First-principles data

Calculations on a 2D sheet of InBr (indium monobromide) (Cmcm, no. 63) (2 layers) with GLLB-SC yield a calculated band-gap energy of 2.37 eV. Experiment gives bulk InBr (Cmcm) a band gap of 2.13 eV (single crystal, 2 K, wavelength-modulated absorption).
Calculations on the (010) surface of In3PAsSb (Cm) (8.7 Å film) with PBEsol yield a specific surface energy of 0.51 J/m2.
Calculations on Sc3Al2InN6 (Cm) with LDA (remark: doubtful: it includes the strain energy of another functional's geometry) yield an enthalpy of mixing ΔH_mix from the Cm end members ScInN₂ and ScAlN₂ of 12.67 meV per atom.
With PBE+D3(BJ), we obtain for 2H-WSSe a volume of 18.5 Å3/atom.
With PBEsol, we obtain for Sb_Sn in AgSnSe₂ (silver tin diselenide) (R-3m, no. 166) (1 in 7) a density of electronic states g(E) within roughly 0.4 eV on either side of the Fermi level of 0.264 states/eV per atom.
Calculations on Al_Ti in a sheet of TiS₂ (titanium disulphide) (14.3% Al) with PBEsol yield a density of electronic states g(E) within roughly 0.4 eV on either side of the Fermi level of 0.157 states/eV per atom.
Calculations on V_O⁰ (site 2 of 3) in Mn5 O8 (C2/m, no. 12) (26-atom cell) with r2SCAN (remark: doubtful: the moment doesn't fit the electron count, so bands are partly filled on this k-mesh) yield a total spin magnetic moment of the cell of 0.502 μ_B and a maximum spin magnetic moment on a single atom of 3.784 μ_B.
With HSE06@PBE, we obtain for the (110) face of KCl (muriate of potash) (6.6 Å film) an E_vac − E_CBM of 1.29 eV. Measurements on KCl (Fm-3m) find an electron affinity of 0.413 eV.